Simulation summary

MgAl3O (P4/mmm, No. 123) by r2SCAN → computed band gap 0.0 eV
K3ZrSeBrF4 (I4mm) by SCAN → computed band gap 4.2 eV
Ge4Se3S (Pmn21) by r2SCANh → computed band gap 1.3 eV; vs experiment: GeS0.25Se0.75 (alloy, Pnma): band gap 1.27 eV (nanostructure, diffuse reflectance)
MgW2MoN6 (P63/mmc) by r2SCAN → computed band gap 1.2 eV
BaMgSbBr (P4/nmm, No. 129) by HSE06 → computed band gap 1.4 eV
ordered Cd0.5Zn0.5Se (P-4m2, No. 115) by HSE06 → computed band gap 1.8 eV; vs experiment: Cd0.5Zn0.5Se (alloy, F-43m): band gap 2.1 eV (experimental value quoted from Adachi's 2009 compilation)
fluorite-type MgF2 (Fm-3m) by HSE06 → computed band gap 8.7 eV; vs experiment: MgF2 (P42/mnm): band gap 12.4 eV (reflectance)
NbVMn4 (P1, No. 1) by r2SCAN → computed band gap 0.0 eV
Zr6Si (Cmme, No. 67) by r2SCAN → computed band gap 0.0 eV
scandia (Pbcn, No. 60), spin-paired calculation by r2SCAN → computed band gap 4.1 eV; vs experiment: Sc2O3 (Ia-3): band gap 6.0 eV (approximate)
ScInN (P-3m1) by r2SCAN → computed band gap 0.0 eV
Cu2SiO4 (P4_2/nnm, No. 134) by r2SCAN+U+rVV10 → computed band gap 2.1 eV